Simulation summary

Formula & Space group & Case & Method & Remark & Result & experimental value \\
\hline
PrPtPdIn & P63mc & - & GGA-PBEsol & - & length of lattice vector a 4.582 angstrom; c-axis length 8.982 angstrom; mass density 11.33 g/cm3; mean nearest-neighbor separation 2.818 angstrom & - \\
AgPt & R-3m, rhombohedral & at 5 GPa & r2SCAN meta-GGA & - & length of lattice vector a 2.776 angstrom; c-axis length 28.13 angstrom; mass density 16.08 g/cm3; mean nearest-neighbor separation 2.776 angstrom; shortest bond length from Pt to its first coordination sphere 2.776 angstrom; d$_{max}$ from Pt to its first coordination shell 2.833 angstrom & - \\
Ni$_{3}$Pt$_{2}$CoFe$_{2}$ & Pmmm, orthorhombic & at 16 GPa & r2SCAN meta-GGA & - & length of lattice vector a 3.561 angstrom; b-axis lattice constant 3.627 angstrom; c-axis length 7.145 angstrom; mass density 13.26 g/cm3; mean nearest-neighbor separation 2.519 angstrom; shortest bond length from Co to its first coordination sphere 2.516 angstrom & - \\
W$_{4}$Nb$_{5}$ & I4/mmm, tetragonal & - & r2SCAN meta-GGA & - & length of lattice vector a 9.731 angstrom; c-axis length 3.225 angstrom; mass density 13.05 g/cm3; mean nearest-neighbor separation 2.773 angstrom; shortest bond length from Nb to its first coordination sphere 2.776 angstrom; d$_{max}$ from Nb to its first coordination shell 3.342 angstrom & - \\
ordered In$_{0.625}$Ga$_{0.375}$Te$_{0.5}$Se$_{0.5}$ & P3m1, trigonal & at 6 GPa & HSE06+D3 & - & length of lattice vector a 3.906 angstrom; c-axis length 32.05 angstrom; mass density 6.311 g/cm3; mean nearest-neighbor separation 2.588 angstrom; shortest bond length from In to its first coordination sphere 2.549 angstrom; d$_{max}$ from In to its first coordination shell 2.737 angstrom & - \\
C7H5N & Pc & - & HSE06+D3 & - & length of lattice vector a 3.879 angstrom; b-axis lattice constant 5.917 angstrom; c-axis length 12.07 angstrom; mass density 1.245 g/cm3; mean nearest-neighbor separation 1.135 angstrom; lattice angle β of the conventional cell 96.89 degrees & a = 3.829, b = 6.033, c = 12.139 Å (single crystal, 135 K, single-crystal X-ray diffraction, on the paper's own axes) \\
CrTe & I-4m2 & - & GGA-PBEsol & not the ground state & length of lattice vector a 4.931 angstrom; c-axis length 4.128 angstrom; mass density 5.942 g/cm3; mean nearest-neighbor separation 2.673 angstrom & - \\
Y6PdIn2 & P-62m & - & r2SCAN meta-GGA & - & length of lattice vector a 8.766 angstrom; c-axis length 3.831 angstrom; mass density 5.663 g/cm3; mean nearest-neighbor separation 3.116 angstrom; shortest bond length from Pd to its first coordination sphere 2.889 angstrom; d$_{max}$ from Pd to its first coordination shell 2.889 angstrom & - \\
Ruddlesden-Popper Sr2SnO4 & I4/mmm & at 1.5 GPa & HSE06 hybrid DFT & - & length of lattice vector a 4.042 angstrom; c-axis length 12.57 angstrom; mass density 5.786 g/cm3; mean nearest-neighbor separation 2.136 angstrom; shortest bond length from Sr to its first coordination sphere 2.392 angstrom; d$_{max}$ from Sr to its first coordination shell 2.392 angstrom & Sr2SnO4 (K2MgF4 type, I4/mmm) at ambient pressure: a = 4.037, c = 12.53 Å \\
VZr$_{2}$Hf$_{3}$N$_{6}$ & P3m1, trigonal & - & r2SCAN meta-GGA & - & length of lattice vector a 3.105 angstrom; c-axis length 16.22 angstrom; mass density 10.46 g/cm3; mean nearest-neighbor separation 2.233 angstrom; shortest bond length from Hf to its first coordination sphere 2.243 angstrom; d$_{max}$ from Hf to its first coordination shell 2.267 angstrom & - \\
C$_{6}$H$_{10}$INO$_{2}$ & P-1, triclinic & - & r²SCAN+D3(BJ) & - & length of lattice vector a 5.892 angstrom; b-axis lattice constant 6.537 angstrom; c-axis length 11.76 angstrom; mass density 2.128 g/cm3; mean nearest-neighbor separation 1.183 angstrom; shortest bond length from N to its first coordination sphere 1.021 angstrom & a = 6.165, b = 6.762, c = 11.761 Å (single crystal, 293 K, single-crystal X-ray diffraction, on the paper's own axes) \\
Al$_{3}$CuLiNiY$_{3}$ & P-62c, hexagonal & +1.6% biaxial strain in the (0001) plane & r2SCAN meta-GGA & - & length of lattice vector a 7.141 angstrom; c-axis length 8.025 angstrom; mass density 4.468 g/cm3; mean nearest-neighbor separation 2.738 angstrom; shortest bond length from Cu to its first coordination sphere 2.832 angstrom; d$_{max}$ from Cu to its first coordination shell 2.955 angstrom & - \\
Pt4Cu3Sn & I4/mmm & - & r2SCAN meta-GGA & - & length of lattice vector a 4.030 angstrom; c-axis length 14.20 angstrom; mass density 15.70 g/cm3; mean nearest-neighbor separation 2.652 angstrom & - \\
Cd$_{2}$PbSe$_{3}$ & P3m1, trigonal & - & HSE06 hybrid DFT & - & length of lattice vector a 4.384 angstrom; c-axis length 23.25 angstrom; mass density 5.742 g/cm3; mean nearest-neighbor separation 2.707 angstrom & - \\
ordered Sn$_{0.5}$Ge$_{0.5}$Si$_{2}$N$_{4}$ & Pm, monoclinic & +1% uniaxial strain along [100] & r2SCAN meta-GGA & - & length of lattice vector a 7.901 angstrom; b-axis lattice constant 3.011 angstrom; c-axis length 7.904 angstrom; mass density 4.223 g/cm3; mean nearest-neighbor separation 1.760 angstrom; shortest bond length from Sn to its first coordination sphere 1.939 angstrom & - \\
Al$_{2}$Ag$_{3}$Sr & P6/mmm, hexagonal & -1.5% uniaxial strain along [0001] & r2SCAN meta-GGA & - & length of lattice vector a 5.821 angstrom; c-axis length 4.202 angstrom; mass density 6.265 g/cm3; mean nearest-neighbor separation 2.802 angstrom; shortest bond length from Ag to its first coordination sphere 2.690 angstrom; d$_{max}$ from Ag to its first coordination shell 2.910 angstrom & - \\
Co$_{5}$NbTi$_{4}$ & P4/mmm, tetragonal & at 12 GPa & GGA-PBEsol & - & length of lattice vector a 2.831 angstrom; c-axis length 15.11 angstrom; mass density 7.939 g/cm3; mean nearest-neighbor separation 2.474 angstrom; shortest bond length from Ti to its first coordination sphere 2.411 angstrom; d$_{max}$ from Ti to its first coordination shell 2.963 angstrom & - \\
C30H18 & C2/c & at 8 GPa & HSE06+D3 & - & length of lattice vector a 20.10 angstrom; b-axis lattice constant 4.924 angstrom; c-axis length 15.28 angstrom; mass density 1.663 g/cm3; mean nearest-neighbor separation 1.140 angstrom; shortest bond length from H to its first coordination sphere 1.074 angstrom & C30H18 (C2/c): a = 22.535, b = 5.356, c = 16.749 Å (173.15 K, X-ray diffraction, on the paper's own axes) \\
PtEuGe$_{3}$ & I4mm, tetragonal & - & GGA-PBEsol & - & length of lattice vector a 4.439 angstrom; c-axis length 9.951 angstrom; mass density 9.571 g/cm3; mean nearest-neighbor separation 2.610 angstrom; shortest bond length from Eu to its first coordination sphere 3.257 angstrom; d$_{max}$ from Eu to its first coordination shell 3.480 angstrom & a = 4.463, c = 10.062 Å (293 K, Guinier powder XRD) \\
NbMo3SSe7 & P3m1 & +1.6% biaxial strain in the (0001) plane & r²SCAN+rVV10 & - & length of lattice vector a 3.381 angstrom; c-axis length 25.70 angstrom; mass density 6.302 g/cm3; mean nearest-neighbor separation 2.538 angstrom; shortest bond length from Nb to its first coordination sphere 2.582 angstrom; d$_{max}$ from Nb to its first coordination shell 2.583 angstrom & - \\
ordered Sn$_{0.5}$Si$_{0.5}$O$_{2}$ & Cmmm, orthorhombic & - & HSE06 hybrid DFT & - & length of lattice vector a 6.241 angstrom; b-axis lattice constant 6.414 angstrom; c-axis length 2.935 angstrom; mass density 5.958 g/cm3; mean nearest-neighbor separation 1.830 angstrom & - \\
SiSe & Cmc21 & - & r²SCAN+rVV10 & - & length of lattice vector a 3.506 angstrom; c-axis length 3.965 angstrom; mass density 3.644 g/cm3; mean nearest-neighbor separation 2.302 angstrom; shortest Si–X distance (X any atom) 2.302 angstrom & - \\
ZnCu$_{6}$O$_{8}$ & Fm-3m, cubic & - & r2SCAN meta-GGA & - & length of lattice vector a 9.024 angstrom; mass density 5.195 g/cm3; mean nearest-neighbor separation 1.905 angstrom; shortest bond length from Cu to its first coordination sphere 1.883 angstrom; d$_{max}$ from Cu to its first coordination shell 1.883 angstrom & - \\
C$_{9}$H$_{9}$NO$_{2}$ & P-1, triclinic & +2.4% biaxial strain in the (001) plane & HSE06+D3 & - & length of lattice vector a 7.473 angstrom; b-axis lattice constant 8.317 angstrom; c-axis length 8.148 angstrom; mass density 1.402 g/cm3; mean nearest-neighbor separation 1.132 angstrom; shortest bond length from N to its first coordination sphere 1.010 angstrom & - \\